compound, symmetry, system, theory, remark, result, measured
InTa3Bi5, P6/mmm, -, HSE06, doubtful: it includes the strain energy of another functional's geometry, formation energy from the elements 0.11 eV atom⁻¹, -
Sb2SeS2, -, "2D slab, strained -1.5% along both in-plane axes", r²SCAN, -, directional harmonic mean hole mass ⟨1/m_h*⟩⁻¹ 0.737 m_0; strain energy 2.315 meV/atom; mean in-plane 2D stress (positive = tensile) -0.538 N/m, -
tetragonal AlMoOF2, P4/mmm, constrained to the MoInOF2 lattice, r²SCAN, -, calculated VBM–CBM gap 0.00 eV, -
cubic CoMoTaTi, F-43m, -, LDA, -, formation energy from the elements -0.27 eV atom⁻¹, -
tetragonal Pd5Zr3, P4/mmm, uniaxially strained by +1.5% along [110], r²SCAN, -, V/N 17.7 Å³ per atom, -
hexagonal Sn2Rh3Ca, P6/mmm, constrained to the CaRh3Ge2 lattice, PBEsol, -, calculated VBM–CBM gap 0.00 eV, -
Co6PtNi, Pmm2, -, SCAN, -, total magnetic moment per atom 1.50 μB/atom, -
tetragonal CO2, P4_2/mnm, under 4 GPa pressure, HISS, -, calculated min. direct gap 10.34 eV; directional harmonic mean hole mass ⟨1/m_h*⟩⁻¹ 2.092 m_0, -
WRhNi2, I4/mmm, -, PBEsol, without LO-TO splitting, highest optical phonon frequency at Γ 246 1/cm, -
tetragonal SnMgCs2Te4, I-42m, -, r²SCAN, -, G_VRH 9.41 GPa; polycrystalline Young's modulus (Hill) 23.66 GPa; C11 27.95 GPa; C12 9.08 GPa; C13 6.93 GPa, -
rhombohedral Pd3Co5, R3m, in the ferromagnetic phase, r²SCAN, -, V/N 12.6 Å³ per atom, -
orthorhombic GaAlHgNi3, Pmmm, +1% equibiaxial strain in (001), r²SCAN, -, density of states within about 0.4 eV of the Fermi energy 0.467 states/eV per atom; strain energy 1.544 meV/atom; average in-plane stress (tensile positive) 1.906 GPa, -
trigonal Zr2Hf2CN3, P3m1, under 4.5 GPa pressure, r²SCAN, -, relative change in volume ΔV/V_0 -1.673 %, -
rhombohedral GaAg2ZnLa4, R3m, R3m atomic arrangement with 75% mixed pairs, BEEF-vdW, -, density of states within about 0.4 eV of the Fermi energy 1.070 states/eV per atom, -
rock-salt SrO, Fm-3m, -, N12, -, G_VRH 59.29 GPa; polycrystalline Young's modulus (Hill) 146.5 GPa; C11 176.7 GPa; C44 56.72 GPa; S-wave velocity of the polycrystalline material 3.407 km/s, "shear modulus 58.7 GPa, Young's modulus 143 GPa (cubic, polycrystal, 293 K, isotropic average from single-crystal data), C11 172.6 GPa (single crystal, 200 K), C44 55.6 GPa (298 K), transverse speed of sound 3.49 km/s (240 K, Hill average of single-crystal elastic constants)"
trigonal CCrMo, P3m1, -, r²SCAN, -, formation energy from the elements 0.06 eV atom⁻¹, -
orthorhombic LaMgNO, Pca2_1, -, DSH, -, calculated VBM–CBM gap 3.03 eV, -
tetragonal CS2, P4_2/mnm, under 2 GPa pressure, HSE03, -, calculated VBM–CBM gap 3.13 eV, -
tetragonal CrTi2, I4/mmm, -1.5% equibiaxial strain in (001), HSE06, -, density of states within about 0.2 eV of the Fermi energy 0.868 states/eV per atom; average band velocity magnitude at E_F 4.334 10⁵ m/s, -
tetragonal Pt6IrMn, I4/mmm, "(001) in-plane biaxial strain of +2.4%, no out-of-plane cell relaxation", r²SCAN+rVV10, -, total magnetic moment per atom 0.00 μB/atom, -
orthorhombic CuNiLa2Ge4, Amm2, -, mBEEF, -, calculated VBM–CBM gap 0.00 eV, -
hexagonal Ir6MnTi, P-6m2, -, TPSS, -, total magnetic moment per atom 0.19 μB/atom, -
orthorhombic NbHf2B4, Immm, -, r²SCAN, -, optical reflectivity at a wavelength of 589 nm 53.16 %; n(589 nm) 3.407; n(193 nm) 2.106; k (193 nm) 2.055, -
cubic PtSe2, Pa-3, -, vdW-DF2, -, density of states within about 0.4 eV of the Fermi energy 0.642 states/eV per atom, -